First-principles data

DFT-r2SCAN predicts that Mo16Ni31Ir (Fmm2) has a calculated band gap of 0.00 eV. r²SCAN+rVV10 gives a neutral missing oxygen atom (VO) in Pb2TeO5 (C2/c, no. 15) (at the O-rich extreme) an E_form of 2.12 eV. r²SCAN+rVV10 gives InGeS3 (P-31m) a bulk modulus B of 35 GPa. DFT-r2SCAN predicts that Hf6PtSn2 (P-62m) has a formation energy from the elements of -0.56 eV atom⁻¹. DFT-r2SCAN predicts that HgTlSe(201) (C2/m, no. 12) has an ionization potential of 4.29 eV. r²SCAN+rVV10 gives boron at an interstitial site (B_i) in Bi2ZnSr (I4/mmm, no. 139) a volume occupied by a single inserted B atom of 7.0 Å^3 and a change in the cell's net magnetic moment due to a single boron interstitial of 0.00 μ_B. DFT-r2SCAN gives AlHo3N (Pm-3m, no. 221) a modulus of rigidity of 76 GPa and an elastic modulus of 182 GPa. DD-RSH-CAM, as a correction to r²SCAN gives ordered CdTe0.2S0.8(100) (Cm, no. 8) an ionisation potential of the most stable crystal face calculated with DD-RSH-CAM of 6.08 eV and a depth of the DD-RSH-CAM conduction band minimum below the vacuum level of 4.38 eV. DFT-r2SCAN gives AgCuHgGeS4 (I-4) a D_calc of 5.55 g/cm3, a decomposition energy (negative if stable) of 6 meV atom⁻¹ and a cohesive energy of the solid of 3.18 eV atom⁻¹. PBE0 gives Hf7MnBa16O32 (P4/mmm, no. 123) a V/N of 16.4 Å^3/atom. In the lab, Sb2O9S2 (P41212) shows a volume of 14.23 Å³/atom (diffraction). r²SCAN+rVV10 gives Sb2O9S2 (P4_12_12, no. 92) a V/N of 14.0 Å^3/atom. Experimentally, Cd3(PO4)2 (P21/c) has a density of 5.17 g/cm³. DFT-r2SCAN predicts that Cd3(PO4)2 (P21/c) has a D_calc of 5.05 g/cm3, a decomposition energy (negative if stable) of -50 meV atom⁻¹ and a cohesive energy of the solid of 4.54 eV atom⁻¹. the study of doping limits (r²SCAN, against HSE06's band edges) predicts that BiIrS (P213) has an n-type doping limit below the CBM of -0.11 eV, a VBM-referenced Fermi energy at the hole-doping limit of -0.66 eV and a larger of the n-type and p-type doping limits of -0.11 eV. r²SCAN, of the electrons alone, at long wavelengths gives La2Sr2O5 (Cmcm, no. 63) a birefringence Δn of 0.073 and a refr. index of 1.965. r²SCAN+rVV10 predicts that GaZnPS (R3m, no. 160) (remark: without LO-TO splitting) has a maximum zone-center phonon frequency (no LO-TO splitting) of 379 cm⁻¹. r²SCAN+rVV10 predicts that SmKP2S6 (P2_1, no. 4) has a formation energy from the elements of -1.16 eV atom⁻¹. DFT-r2SCAN gives Ni5Ga2Sb (I4/mmm) (remark: the magnetic order is undecided) a largest local moment of 0.12 μ_B, a saturation magnetisation μ_0M_s of 0.05 T, a Fermi-level spin polarization magnitude of 1 % and an energetic preference for ferromagnetism over the lowest-lying alternative ordering of 1 meV per magnetic atom. DFT-HSE06 gives MgCs2Te2 (Ibam, no. 72) a calculated minimum vertical gap between the valence and conduction bands of 3.38 eV and a calculated energy gap including spin-orbit interaction of 3.08 eV. r²SCAN+rVV10 gives Mg2HgZn2Se5 (C2) (elements: metals) an energy cost of the most favourable interchange of two atoms of different species of 0.01 eV. r²SCAN+rVV10 predicts that Zn2BeO3 (Cmc21) has a net spin moment of 0.00 Bohr magnetons per atom. DFT-r2SCAN gives NbTiN2 (P6_3/mmc, no. 194) a bulk modulus B of 307 GPa. r²SCAN+D4 predicts that Sb4SeS2 (R-3m, no. 166) has a bulk modulus B of 34 GPa. DFT-r2SCAN predicts that Fe5Sn (Cmmm) has a largest local moment of 2.90 μ_B, a saturation magnetisation μ_0M_s of 1.93 T, a Fermi-level spin polarization magnitude of 52 % and an energetic preference for ferromagnetism over the lowest-lying alternative ordering of 105 meV per magnetic atom. DFT-r2SCAN gives ScZnAg2F7 (Imm2, no. 44) a D_calc of 4.96 g/cm3, a decomposition energy (negative if stable) of 12 meV atom⁻¹ and a cohesive energy of the solid of 4.25 eV atom⁻¹. r²SCAN+rVV10 gives YHf2In4 (I4/mmm) a bulk modulus B of 90 GPa. DFT-r2SCAN predicts that TaNi2 (I4/mmm) has a D_calc of 12.82 g/cm3, a decomposition energy (negative if stable) of 5 meV atom⁻¹, a cohesive energy of the solid of 6.04 eV atom⁻¹ and an electronic density of states at the Fermi level N(EF) of 0.39 per eV per atom. DFT-r2SCAN gives thortveitite-type V2Cd2O7 a formation energy from the elements of -2.18 eV atom⁻¹. r²SCAN+U predicts that NaFeF3 (Cmcm) has a net spin moment of 0.00 Bohr magnetons per atom. DFT-r2SCAN gives the (01-15) surface of Sb3Te2 (R-3m) a WF of 4.65 eV. In experiments on Ag2GeS3 (Cmc21), the smallest direct gap is 2.13 eV (powder, UV-vis diffuse reflectance), the band gap is 1.98 eV (optical absorption edge) and the density is 4.82 g/cm³ (orthorhombic, experimental). DFT-HSE06 predicts that Ag2GeS3 (Cmc2_1, no. 36) has a calculated minimum vertical gap between the valence and conduction bands of 1.86 eV, a calculated energy gap including spin-orbit interaction of 1.68 eV, a D_calc of 4.69 g/cm3 and a decomposition energy (negative if stable) of -8 meV atom⁻¹. r²SCAN+rVV10 gives ordered HgTe0.8Se0.2 (P3m1, no. 156) a modulus of rigidity of 12 GPa and an elastic modulus of 33 GPa. an estimate of Ce³⁺'s light (r²SCAN+U ΔSCF and a learned potential's force constants, scaled to measurement) gives Rb2SrBr4 (Pbam) an estimated photon energy of 5d → 4f emission from trivalent cerium of 3.37 eV.